formula & symmetry & system & functional & remark & result & experimental value \\
\hline
Hf3Nb2Cr3N8 & Pm & +3% biaxial strain in the (100) plane & HSEsol & - & magnetization M 0.44 Bohr magnetons per atom & - \\
BiInSe3 & - & sheet, +0.75% biaxial strain in its plane & GGA-PBEsol & doubtful & E$_{vac}$ − E$_{VBM}$ 5.75 eV & - \\
Cs$_{2}$LaLuS$_{4}$ & C2/m, No. 12 & - & GGA-PBE & - & enthalpy of formation -1.84 eV per atom & - \\
δ-tungsten mononitride & P$\bar{6}$m2, No. 187 & - & WC & - & mean density of states in a window of roughly ±0.2 eV centred on E$_{F}$ 0.494 states/eV per atom; mean Fermi speed 7.257 10⁵ m/s & - \\
GeBi$_{2}$Sb$_{2}$Se$_{7}$ & P3m1, No. 156 & - & rVV10 & doubtful: the gap is so narrow that the bands may be crossed or inverted & theoretical band gap 0.10 eV & - \\
HfO2 & P42/nmc & +4.5% shear strain between [100] and [001] & GW (G0W0 from PBE) & - & theoretical band gap 6.42 eV & unstrained HfO2 (amorphous): band gap = 5.7 eV (electron energy loss spectroscopy) \\
lithium scandium oxide (LiScO$_{2}$) & R$\bar{3}$m, No. 166 & - & GGA-PBEsol & - & Debye temperature from elastic constants 686.2 K & - \\
hafnium(IV) chloride (HfCl$_{4}$) & P2/c, No. 13 & - & PBE0@PBE & - & theoretical direct band gap 6.247 eV & - \\
RuGe & Pm$\bar{3}$m, No. 221 & uniaxial strain ∥ [001]: +2.4% & PET-OMat-S (machine-learned potential) & without LO-TO splitting & maximum zone-center phonon frequency (no LO-TO splitting) 153 cm^-1 & - \\
W$_{2}$MoS$_{5}$Se & - & 2D slab & HSE06@PBE & doubtful & CBM depth below vacuum 3.48 eV & - \\
PrCrS3 & Pm-3m & - & GGA-PBEsol & - & cell volume per atom 18.8 Å³ per atom & - \\
HfZrCN & R3m, No. 160 & - & r²SCAN & - & unit cell dimension a 3.260 Å; cell parameter along the c axis 16.01 Å; density 9.996 g cm⁻³; ⟨d$_{NN}$⟩ 2.293 Å & - \\
CdInAlO$_{4}$ & R3m, No. 160 & (11$\bar{2}$0) biaxial strain, ε = -0.8% & GGA-PBEsol & doubtful & hole conductivity effective mass (directional harmonic mean) 2.562 m0 & - \\
HT-lithium cobalt dioxide & - & - & GW (G0W0 from PBE) & - & theoretical direct band gap 1.907 eV & - \\
AuCuSn$_{8}$ & C222, No. 21 & - & revPBE & - & theoretical band gap 0.00 eV & - \\
TaNbCo$_{6}$ & P4/mmm, No. 123 & - & LAK & doubtful: it includes the strain energy of another functional's geometry & enthalpy of formation 0.30 eV per atom & - \\
Fe$_{2}$PtCo & Pmmm, No. 47 & - & SCAN & doubtful: it includes the strain energy of another functional's geometry & enthalpy of formation -0.27 eV per atom & - \\
NbWSe$_{4}$ & - & 2D slab & GGA-PBEsol & - & ⟨d$_{NN}$⟩ 2.536 Å; thickness between the outermost atoms 3.402 Å; unit cell dimension a 3.352 Å; lattice parameter b 5.803 Å; ⟨d⟩ from the Se site to its 3 NNs 2.555 Å & - \\
Zr$_{2}$NiAuIn & Cmmm, No. 65 & - & GGA-PBE & doubtful: it includes the strain energy of another functional's geometry & enthalpy of formation -0.52 eV per atom & - \\
TaMo & Cmmm, No. 65 & - & r²SCAN & - & bulk modulus 235 GPa & - \\
LaYNb$_{2}$O$_{8}$ & P2, No. 3 & (100) biaxial strain, ε = -0.75% & r²SCAN & - & out-of-plane strain normal to (100) 0.577 % & - \\
CuMnO$_{2}$ & P$\bar{1}$, No. 2 & pressure: 10 GPa & GGA-PBEsol & - & highest spin moment of any atom 3.342 Bohr magnetons & CuMnO2 (triclinic, magnetically ordered, P-1) at ambient pressure: ordered moment = 3.05 μB (powder, for Mn, earlier neutron diffraction) \\
GeBiSbTe4 & I-4m2 & - & GGA-PBEsol & - & cell volume per atom 31.4 Å³ per atom & - \\
GeSi$_{3}$O$_{8}$ & C2/m, No. 12 & - & GGA-PBE & - & cell volume per atom 8.5 Å³ per atom & - \\